1. disodium peroxide (NaO) [P6<sub>3</sub>/mmc, hexagonal], at 4.5 GPa: r2SCAN (remark: without LO-TO splitting) highest-frequency Γ mode without LO–TO splitting 802 cm⁻¹; vs experiment: NaO (P-62m) at ambient pressure: highest zone-centre phonon 794 cm⁻¹ (powder, Raman)
2. Sr<sub>2</sub>Pd [I4/mmm, tetragonal]: HSE06 lowest optical phonon frequency at Γ (imaginary shown as negative) 50.13 cm⁻¹
3. Ag5Pd [R32], on the lattice of Ag5In: HSE06 mean density of states in a window of roughly ±0.2 eV centred on E<sub>F</sub> 0.236 states/eV per atom
4. TaGa [Cmcm, orthorhombic]: PBEsol mean density of states in a window of roughly ±0.2 eV centred on E<sub>F</sub> 0.228 states/eV per atom, average Fermi velocity 5.178 10⁵ m/s
5. MgHg<sub>2</sub>Zn<sub>2</sub>Te<sub>5</sub> [R3m, rhombohedral]: r2SCAN+D3(BJ) electron effective mass 0.07 m_e
6. ZnAt<sub>2</sub> [P-3m1, trigonal]: HSE06+D3 maximum zone-centre phonon frequency ω<sub>max</sub> of the modelled cell 147.5 cm⁻¹
7. B11 AgTi [P4/nmm]: HSE06 (remark: doubtful: it includes the strain energy of another functional's geometry) enthalpy of formation -0.1 eV/atom; vs experiment: formation enthalpy -3.199 kJ/mol, or -0.01658 eV/atom (powder, direct synthesis calorimetry)
8. cubic CsGeBr3 [Pm-3m]: HSE06 computed energy band gap 1.1 eV
9. BaBi<sub>2</sub>O<sub>6</sub> [P-31m, trigonal]: PBEsol incompressibility 75 GPa
10. wurtzite CdTe [P63mc], at 4 GPa: PBEsol average volume per atom 32 A^3/atom; vs experiment: CdTe (F-43m) at ambient pressure: volume 34.01 Å³/atom (diffraction)
11. BiPTe<sub>2</sub>S [P2/m, monoclinic]: LDA computed energy band gap 0.0 eV
12. NaLiRaSnSe<sub>4</sub> [I-4, tetragonal], [001] axis strained by +3.6%, remaining dimensions unchanged: r2SCAN computed energy band gap 2.4 eV